First-principles data

HSEsol predicts that cesium tetrachloropalladate(II) (#139) has a calculated minimum direct band gap of 3.49 eV, a mass density of 3.34 g/cc and a formation energy ΔE$_{cp}$ relative to the most competing phases of -43 meV per atom. As measured, Cs2PdCl4 (tetragonal, P4/mmm) has a density of 3.39 g/cm³.
hybrid DFT (HSE06) gives lithium cobalt manganese nitride (Li$_{4}$CoMn$_{2}$N$_{3}$) (#5) a calculated minimum direct band gap of 1.55 eV.
hybrid DFT (HSE06) gives chromium(II) oxide (#166) a calculated minimum direct band gap of 0.66 eV and a mass density of 4.95 g/cc.
hybrid DFT (HSE06) gives sodium calcium antimonide (NaCaSb) (#194) a calculated minimum direct band gap of 0.60 eV.
hybrid DFT (HSE06) predicts that barium lead iodide (BaPb$_{3}$I$_{8}$) (#166) has a calculated minimum direct band gap of 3.00 eV.
r2SCAN+U predicts that Cs2CoF6 (Fm-3m) has a calculated minimum direct band gap of 2.31 eV.
r2SCAN+U+rVV10 predicts that strontium manganese bromide (SrMnBr$_{4}$) (#10) has a calculated minimum direct band gap of 3.87 eV.
hybrid DFT (HSE06) gives RbY2SbSe2 (P-3m1) a calculated minimum direct band gap of 1.99 eV.
r2SCAN+U predicts that FeAl2F9 (P-3m1) has a calculated minimum direct band gap of 4.28 eV.
HSEsol gives rhombohedral CsGeCl3 (R3m) a calculated minimum direct band gap of 2.57 eV, a mass density of 3.32 g/cc and a formation energy ΔE$_{cp}$ relative to the most competing phases of -19 meV per atom. In experiments on CsGeCl3 (hexagonal), the density is 3.15 g/cm³ (298 K).
hybrid DFT (HSE06) predicts that BiIrSe$_{2}$S (#62) has a calculated minimum direct band gap of 1.43 eV.
DFT (r2SCAN) gives Li4NpO5 (I4/m) a calculated minimum direct band gap of 2.03 eV.
hybrid DFT (HSE06) predicts that CdSiN$_{2}$ (#122) has a calculated minimum direct band gap of 3.59 eV.
hybrid DFT (HSE06) gives cesium thallium bromide (Cs$_{3}$TlBr$_{6}$) (#167) a calculated minimum direct band gap of 2.29 eV.
HSE06+D3 predicts that HfGeBr$_{6}$ (#146) has a calculated minimum direct band gap of 3.65 eV, a mass density of 5.02 g/cc and a formation energy ΔE$_{cp}$ relative to the most competing phases of -28 meV per atom.
hybrid DFT (HSE06) gives KH2AsO4 (I-42d) a calculated minimum direct band gap of 6.35 eV, a mass density of 2.83 g/cc and a formation energy ΔE$_{cp}$ relative to the most competing phases of 14 meV per atom. In experiments on KH2AsO4 (I-42d), the density is 2.87 g/cm³ (single crystal).
DFT-PBEsol gives pavonite (AgBi$_{3}$S$_{5}$) a calculated minimum direct band gap of 0.37 eV. As measured, it has a band gap of 0.6 eV (polycrystal, 295 K, diffuse reflectance absorption edge).
r2SCAN0 gives alpha-strontium metasilicate (#15) a calculated minimum direct band gap of 7.61 eV, a mass density of 3.69 g/cc and a formation energy ΔE$_{cp}$ relative to the most competing phases of -60 meV per atom. In experiments on it, the density is 3.65 g/cm³ (monoclinic).
hybrid DFT (HSE06) gives barium lanthanum bismuth oxide (Ba$_{2}$LaBiO$_{6}$) (#14) a calculated minimum direct band gap of 3.76 eV. In the lab, Ba2LaBiO6 (monoclinic double perovskite, C2/m) shows an optical gap of 1.77 eV (powder, diffuse reflectance).
DFT-PBE gives ZnAl2Se4 (I-4) a calculated minimum direct band gap of 2.15 eV. In the lab, ZnAl2Se4 (I-4) shows a band gap of 3.52 eV (13 K, optical energy gap).
hybrid DFT (HSE06) gives copper tantalum vanadium sulfide (Cu$_{6}$TaVS$_{8}$) (#216) a calculated minimum direct band gap of 2.39 eV.
hybrid DFT (HSE06) gives ordered Sc$_{0.5}$Al$_{0.5}$N (#186) a calculated minimum direct band gap of 4.64 eV, a mass density of 3.68 g/cc and a formation energy ΔE$_{cp}$ relative to the most competing phases of 214 meV per atom.
DFT (r2SCAN) gives orthorhombic barium digermanide a calculated minimum direct band gap of 0.92 eV. In experiments on BaGe2 (Pnma), the band gap is 1.0 eV (orthorhombic).
hybrid DFT (HSE06) predicts that Cs6Cd2O5 (C2/m) has a calculated minimum direct band gap of 2.85 eV.
DFT (r2SCAN) predicts that Na2GeTeO6 (P21/c) has a calculated minimum direct band gap of 1.85 eV.
hybrid DFT (HSE06) gives Ba18Dy7Ga5O36 (P321) (remark: 4f levels left out) a calculated minimum direct band gap of 4.65 eV.
hybrid DFT (HSE06) gives lanthanum rhodium telluride (LaRhTe) (#216) a calculated minimum direct band gap of 1.52 eV.
HSE06+D3 predicts that lutetium oxybromide (#129) has a calculated minimum direct band gap of 5.42 eV, a mass density of 7.97 g/cc and a formation energy ΔE$_{cp}$ relative to the most competing phases of -70 meV per atom.
DFT (r2SCAN) gives sodium tetrathiovanadate (#217) a calculated minimum direct band gap of 1.28 eV. When Na3VS4 (P-421c) is measured, the optical gap is 2.1 eV (roughly, at an unstated temperature, by diffuse reflectance, on a powder).
hybrid DFT (HSE06) gives palmierite-type Ba$_{3}$Nb$_{2}$O$_{8}$ a calculated minimum direct band gap of 6.28 eV.
hybrid DFT (HSE06) predicts that TaTeCl (P31m) has a calculated minimum direct band gap of 0.92 eV.
DFT (r2SCAN) predicts that β-Ni2As2O7 (C2/m) has a calculated minimum direct band gap of 2.89 eV.